First-principles data

TaVPd2Al2 (P-4m2) / DFT (PBEsol) / C44: 69.85 GPa / polycrystalline Poisson's ratio ν (Hill average): 0.329 / longitudinal acoustic velocity (polycrystalline average): 5.416 km/s / isotropic aggregate VS: 2.733 km/s / elastic Debye temperature θD: 353.4 K
AgCu4 (I4/m) / hybrid DFT (HSE06) / formation enthalpy: 0.06 eV per atom
α′-Ag3In / r2SCAN-L / electronic density of states near the Fermi level (within about 0.4 eV): 0.318 states/eV per atom
GaBr2I (P-1, no. 2) / DD-r2SCANH / calculated min. direct gap: 5.513 eV
LaNiGa5 (P4/mmm, no. 123) / DFT (PBEsol) / bulk modulus B0: 85 GPa
Ra2MgSeO6 (Fm-3m, no. 225) / PET-MAD-S 1.6 (machine-learned potential) / bulk modulus B0: 120 GPa
Y3Sc2Al2N7 (R-3m, no. 166) / DFT (r2SCAN) / wavenumber of the lowest-lying optical phonon at the Brillouin zone centre (negative if imaginary): 75.53 cm⁻¹ / mean phonon thermal conductivity κph at a temperature of 300 K: 4.642 W/(m·K) / lattice thermal conductivity perpendicular to the c axis at room temperature: 4.454 W/(m·K) / lattice thermal conductivity in the c direction at room temperature: 5.019 W/(m·K) / mean κ_lat of the monoisotopic crystal at room temperature: 4.643 W/(m·K)
PbAg2Se2 (P-3m1, no. 164) / hybrid DFT (HSE06) / ρ: 7.780 g/cm^3 / average nearest-neighbor distance: 2.829 Å / cell parameter a: 4.430 Å / unit-cell parameter c: 7.293 Å / average Pb-site bond length (6 nearest neighbors): 3.094 Å
HfTi2O6 (C2, no. 5) / DFT (r2SCAN) / cell volume per atom: 12.6 Å³ per atom
NbV2In3 (C2/m, no. 12) / DFT (r2SCAN) / cell volume per atom: 18.0 Å³ per atom
Mg3PbSe4 (I-42m, no. 121) / DFT (LDA) (remark: doubtful: it includes the strain energy of another functional's geometry) / formation enthalpy: -0.95 eV per atom
LaZnPO (R-3m, no. 166), -1.5% uniaxial strain along [11-20] / hybrid DFT (HSE06) / cell volume per atom: 18.4 Å³ per atom
MgAgSe2O6 (C2/m, no. 12) / DFT (PBEsol) / electronic density of states near the Fermi level (within about 0.4 eV): 0.208 states/eV per atom / modulus of rigidity (Hill average): 19.86 GPa / aggregate Young's modulus Y (VRH): 52.35 GPa / polycrystalline Poisson's ratio ν (Hill average): 0.318 / longitudinal acoustic velocity (polycrystalline average): 4.125 km/s / isotropic aggregate VS: 2.129 km/s
A15 Ti3Pt / DFT (PBEsol) (remark: without LO-TO splitting) / highest-frequency Γ mode without LO–TO splitting: 312 cm⁻¹
KAlSbH (R3m), +2% biaxial strain in the (0001) plane / DFT (PBEsol) / wavenumber of the lowest-lying optical phonon at the Brillouin zone centre (negative if imaginary): 80.37 cm⁻¹ / relative permittivity εr (electronic contribution, averaged over directions): 7.225 / directionally averaged long-wavelength refractive index: 2.688 / refractive index difference ne − no: -0.764
Ba2As (Fm-3m, no. 225) / DFT (r2SCAN) / formation enthalpy: -1.11 eV per atom
Mg2Zn2SSe3 (R3m, no. 160) / r2SCAN+D3(BJ)+SOC / formation enthalpy: -1.16 eV per atom
CuIn3P2Te2 (P-4m2, no. 115) / DFT (r2SCAN) / cell parameter a: 4.286 Å / unit-cell parameter c: 12.17 Å / ρ: 5.386 g/cm^3 / average nearest-neighbor distance: 2.573 Å
GeBi4Te7 (P-3m1), +4.5% shear strain between [1-100] and [0001] / BEEF-vdW / calculated min. direct gap: 0.655 eV [measured: unstrained GeBi4Te7 (P-3m1): band gap 0.21 eV (electrical resistivity)]
AgGaSe2O8 (C2/m, no. 12), -2% biaxial strain in the (001) plane / DFT (PBEsol) (remark: doubtful: two programs disagree under PBEsol) / calculated min. direct gap: 1.259 eV
4H-SnS2 / PET-OMat-S+D3(BJ) (machine-learned potential) (remark: without LO-TO splitting) / highest-frequency Γ mode without LO–TO splitting: 358 cm⁻¹ [measured: SnS2 (P-3m1): highest zone-centre phonon 339 cm⁻¹ (single crystal, room-temperature far-infrared reflectivity)]
AlAsSnSe (P3m1, no. 156) / rVV10 / bulk modulus B0: 31 GPa
CuAuV2O6 (R3, no. 146) / r2SCAN+rVV10 (remark: doubtful: it relaxed to a cell whose proportions differ from the given one's by over 8%) / formation enthalpy: -1.72 eV per atom
CsBeBr3 (C2/m) / RS-DDH / calculated E_gap: 7.51 eV
wurtzite ZnSe (P63mc), -0.5% uniaxial strain along [11-20] / DFT (PBEsol) / strain energy per atom: 0.160 meV atom⁻¹ / uniaxial stress σ (positive in tension): -0.396 GPa
LuSc3S3O4 (Amm2, no. 38) / hybrid DFT (HSE06) / average distance between Sc and its 4 nearest neighbours: 2.104 Å
NbGe2 (Fddd, no. 70) / PET-OMat-S (machine-learned potential) (remark: without LO-TO splitting) / highest-frequency Γ mode without LO–TO splitting: 269 cm⁻¹
CuAu-ordered CuInS2 (P-4m2, no. 115), +0.5% biaxial strain in the (001) plane / BEEF-vdW / cell volume per atom: 22.4 Å³ per atom [measured: unstrained CuInS2 (I-42d): volume 21.04 Å³/atom (diffraction)]
ilmenite-type CoTiO3 / DFT (r2SCAN) / cell volume per atom: 10.2 Å³ per atom [measured: volume 10.27 Å³/atom (diffraction)]
MgSe (R3m, no. 160) / MVS / calculated min. direct gap: 4.035 eV [measured: MgSe (zincblende, F-43m): band gap 4.0 eV]
CSi5 (P2/m, no. 10) / revM11 (remark: doubtful) / calculated min. direct gap: 1.083 eV
Y4HfZrZn6 (C2/m) / DFT (r2SCAN) (remark: without LO-TO splitting) / highest-frequency Γ mode without LO–TO splitting: 188 cm⁻¹